Computed values

- AuSO₃ in P2₁/m: PBE+D3(BJ) density 6.564 g/cm³, mean distance to the nearest neighbour 1.676 Å, lattice constant a 5.434 Å, lattice constant b 6.577 Å, lattice constant c 7.851 Å, mean distance from the Au site to its first shell of neighbours 2.207 Å
- ZrMgN₂ in R-3m: MACE-MPA-0 (machine-learned potential) lowest optical phonon at the zone centre (negative if imaginary) 126.9 cm⁻¹
- SnSi4Ge5 in Cm, -3% uniaxial strain along [001], other dimensions held: r2SCAN theoretical band gap 0.43 eV
- Al₂GaInO₆ in R3, (10-10) biaxial strain, ε = -2%: PBE energy relative to the unstrained cell 9.317 meV/atom, mean in-plane stress, positive in tension -7.214 GPa
- AlAuSc in F-43m: PBE lowest optical phonon at the zone centre (negative if imaginary) 172.4 cm⁻¹
- rock-salt TiN, (001) biaxial strain, ε = -1%: MEAM (force field) energy relative to the unstrained cell 4.319 meV/atom, mean in-plane stress, positive in tension -7.443 GPa
- AlH3 in R-3c: PBE lowest optical phonon at the zone centre (negative if imaginary) 308.4 cm⁻¹
- Co₂RuSi₆ in I4/mmm: rSCAN density of states within about 0.2 eV of the Fermi level 0.377 states/eV per atom
- Ta₂FeCdO₇ in Ima2: PBE+U formation energy -2.65 eV/atom
- CoFe in Imma: PBEsol density of states within about 0.2 eV of the Fermi level 0.697 states/eV per atom, mean Fermi velocity 3.661 10⁵ m/s, spin polarisation near the Fermi level -56.91 %, largest spin moment on one atom 2.701 μB [measured: CoFe (Pm-3m): ordered moment = 2.9 μB (for Fe, ordered alloy, neutron diffraction and magnetometer)]
- HgCd₂STe₂ in Imm2, uniaxially strained by +0.8% along [001]: PET-OMAD-S (machine-learned potential) volume 31.0 Å³/atom
- AgAsO3 in R3m: PBEsol (remark: doubtful) volume 14.0 Å³/atom [measured: AgAsO3 (Pca21): volume = 13.57 Å³/atom (diffraction)]